Simulation summary

Ag2 Cu1 Sn1 (P21/m) (+2% biaxial strain in the (001) plane) was studied in DFT-PBE, where its theoretical band gap Eg equals 0.0 eV.
Pd1 Pt1 Si2 (Pmn21) was studied in r2SCAN+rVV10, where its theoretical band gap Eg equals 0.0 eV.
ZrV5CN5 (P3m1) (+2% biaxial strain in the (0001) plane) was studied in DFT-PBEsol, where its theoretical band gap Eg equals 0.0 eV.
Cs2LiInI6 (P4/mmm) (at 2 GPa) was studied in PBE+D3, where its theoretical band gap Eg equals 0.0 eV.
Within DFT (LDA), La2ScAlO6 (P4/mmm) is found to have a theoretical band gap Eg of 2.9 eV.
Within GLLB-SC, NaInI2O6 (Pc) (+1.5% biaxial strain in the (001) plane) is found to have a theoretical band gap Eg of 1.9 eV.
w-BN (P63mc) (+2% biaxial strain in the (10-10) plane, other dimensions held) was studied in GW (G0W0@PBE), where its theoretical band gap Eg equals 6.8 eV. Experimentally, unstrained BN (hexagonal, P63/mmc) has a band gap of 5.97 eV (bulk).
An ultrathin sheet of As1 B1 was studied in HSE06@PBE, where its theoretical band gap Eg equals 1.2 eV.
Ba2 O6 Ti1 Zr1 (P4/mmm) (+3% biaxial strain in the (110) plane, other dimensions held) was studied in PBE0, where its theoretical band gap Eg equals 4.1 eV. Measurements on unstrained Ba2 O6 Ti1 Zr1 (alloy, Pm-3m) find a band gap of 3.3 eV (diffuse reflectance).
Cd1 Mg1 Te4 Zn2 (Cm) was studied in DFT (LDA), where its theoretical band gap Eg equals 1.0 eV.
LiNbO3-type LiTaO3 (+2.4% biaxial strain in the (0001) plane) was studied in GLLB-SC, where its theoretical band gap Eg equals 6.2 eV. Measurements on unstrained LiTaO3 (R3c) find a band gap of 4.71 eV (UV absorption edge).
Within hybrid DFT (HSE06), an ultrathin sheet of Sc2 Se4 Zn1 is found to have a theoretical band gap Eg of 1.8 eV.
Within PBE0, As3 In7 P4 (Cm) is found to have a theoretical band gap Eg of 1.6 eV.
In6 O12 W1 (R-3) (-0.5% uniaxial strain along [1-100]) was studied in HSE06@PBE, where its theoretical band gap Eg equals 3.6 eV.
Ru (at 7.5 GPa) was studied in DFT-PBEsol, where its theoretical band gap Eg equals 0.0 eV. In experiments on Ru (P63/mmc) at ambient pressure, the band gap is 0 eV (a metal, no gap).
S2 Se2 Ta1 W1 (P3m1) (-1.5% biaxial strain in the (0001) plane) was studied in vdW-DF-C09, where its theoretical band gap Eg equals 0.0 eV.
BaAgAs (P63/mmc) was studied in DFT (LDA) (remark: doubtful: the gap is so narrow that the bands may be crossed or inverted), where its theoretical band gap Eg equals 0.0 eV.
Nb1 O4 Y1 (I-4m2) was studied in HSE06@PBE, where its theoretical band gap Eg equals 3.8 eV. In the lab, Nb1 O4 Y1 (monoclinic fergusonite, C2/c) shows a band gap of 4.55 eV (powder, UV-vis diffuse reflectance).
ZrTiN2O (Cc) (-2% biaxial strain in the (001) plane) was studied in HSE06+D3(BJ)-ATM, where its theoretical band gap Eg equals 2.8 eV.
Within GW (G0W0@PBE), C (Ia-3) (+2.4% biaxial strain in the (110) plane) is found to have a theoretical band gap Eg of 3.7 eV. In experiments on unstrained C (diamond, Fd-3m), the band gap is 5.5 eV (298 K).
Within DFT (r2SCAN), O1 Zn1 (P4/mmm) (-1.2% biaxial strain in the (001) plane) (remark: doubtful: the gap is so narrow that the bands may be crossed or inverted) is found to have a theoretical band gap Eg of 0.1 eV. In the lab, unstrained O1 Zn1 (wurtzite, P63mc) shows a band gap of 3.4 eV (300 K).
An ultrathin sheet of ordered MoS0.5Se1.5 was studied in HSE06@PBE, where its theoretical band gap Eg equals 2.1 eV.
beta-Ge3N4 (P63/m) (+1% biaxial strain in the (0001) plane) was studied in PBE0@PBE, where its theoretical band gap Eg equals 3.6 eV.
Within DFT-PBEsol, SnGeSi2O8 (P1) (+1.2% biaxial strain in the (001) plane) is found to have a theoretical band gap Eg of 3.2 eV.